{"compound": "NiCoMn₂Se₄", "space_group": "I4̄, tetragonal", "method": "DFT-r2SCAN", "ΔH_f [eV/atom]": -0.57}
{"compound": "Ti₄FeSiSb₂", "space_group": "I4/mcm, tetragonal", "method": "DFT-PBE", "mean atomic volume [A^3/atom]": 16.8}
{"compound": "CsPbTaO₄", "space_group": "Cm, monoclinic", "method": "DFT-r2SCAN", "density [g/cm³]": 7.65, "signed distance to the hull of all other phases (positive above) [meV atom⁻¹]": 69, "E_coh per atom [eV/atom]": 5.59}
{"compound": "Na₃Co₄O₈", "space_group": "R3̄m, rhombohedral", "method": "DFT-r2SCAN", "magnetic moment per atom [Bohr magnetons per atom]": 0.00}
{"compound": "Ag₂YBiS₄", "space_group": "Imma, orthorhombic", "method": "DFT-r2SCAN", "density [g/cm³]": 6.04, "E_coh per atom [eV/atom]": 3.91}
{"compound": "Sr₂CrF₆", "space_group": "Immm, orthorhombic", "method": "r2SCAN+U", "magnetic moment per atom [Bohr magnetons per atom]": 0.00}
{"compound": "CsNiFeF6", "space_group": "Imma", "method": "r2SCAN+U", "ΔH_f [eV/atom]": -2.69}
{"compound": "GdCr₂Ge₂", "space_group": "I4/mmm, tetragonal", "method": "DFT-r2SCAN", "calculated band-gap energy [eV]": 0.00}
{"compound": "GdW₂N₄", "space_group": "Pmm2, orthorhombic", "method": "DFT-r2SCAN", "magnetic moment per atom [Bohr magnetons per atom]": 0.99}
{"compound": "GeSe₂ (germanium diselenide)", "space_group": "Fdd2, orthorhombic", "method": "HSEsol", "calculated E_g (direct) [eV]": 2.53, "density [g/cm³]": 4.36, "signed distance to the hull of all other phases (positive above) [meV atom⁻¹]": 5, "lab value": "GeSe2 (P21/c): band gap = 2.5 eV (crystalline); GeSe2 (amorphous): density = 4.16 g/cm³ (293 K)"}
{"compound": "Tl₂ZrF₆", "space_group": "P3̄m1, trigonal", "method": "DFT-HSE06", "calculated E_g (direct) [eV]": 6.28}
{"compound": "LiPb₂O₂Cl", "space_group": "Cm, monoclinic", "method": "DFT (LDA)", "magnetic moment per atom [Bohr magnetons per atom]": 0.00}
{"compound": "UPtGe", "space_group": "R3m, rhombohedral", "method": "DFT-r2SCAN", "mean atomic volume [A^3/atom]": 22.5, "lab value": "UPtGe (Imm2): volume = 19.36 Å³/atom (diffraction)"}
{"compound": "Gd₂MgSe₄", "space_group": "I4̄2d, tetragonal", "method": "DFT-r2SCAN", "largest atomic magnetic moment [μB]": 6.98, "saturation magnetization [T]": 0.00, "energy change from FM to the most stable non-FM ordering [meV per magnetic atom]": -1}
{"compound": "Sc4Zr3O12", "space_group": "R3", "method": "DFT-r2SCAN", "modulus of elasticity in shear [GPa]": 82, "elastic modulus [GPa]": 216}
{"compound": "LiLu", "space_group": "Pm3̄m, cubic", "method": "DFT-r2SCAN", "magnetic moment per atom [Bohr magnetons per atom]": 0.00}
{"compound": "KMnBr₃", "space_group": "Pnma, orthorhombic", "method": "r2SCAN+U+rVV10", "largest atomic magnetic moment [μB]": 4.54, "saturation magnetization [T]": 0.00, "energy change from FM to the most stable non-FM ordering [meV per magnetic atom]": -26}
{"compound": "antiperovskite Cr₃GaN", "method": "DFT-PBEsol", "ΔH_f [eV/atom]": -0.35}
{"compound": "Rb₃Ni₆S₈", "space_group": "Amm2, orthorhombic", "method": "r2SCAN+rVV10", "mean atomic volume [A^3/atom]": 22.6}
{"compound": "GdCuO₂", "space_group": "R3̄m, rhombohedral", "method": "DFT-PBE", "bulk modulus [GPa]": 111}
{"compound": "MgSnAsP", "space_group": "I2₁2₁2₁, orthorhombic", "method": "DFT-r2SCAN", "magnetic moment per atom [Bohr magnetons per atom]": 0.00}
{"compound": "Ca₂CdWO₆", "space_group": "P2₁/c, monoclinic", "method": "r2SCAN+U", "density [g/cm³]": 6.20}
{"compound": "cubic cadmium fluoride", "method": "DFT-r2SCAN", "magnetic moment per atom [Bohr magnetons per atom]": 0.00}
{"compound": "BaAgP", "space_group": "I41md", "method": "DFT-HSE06", "calculated band-gap energy [eV]": 0.84}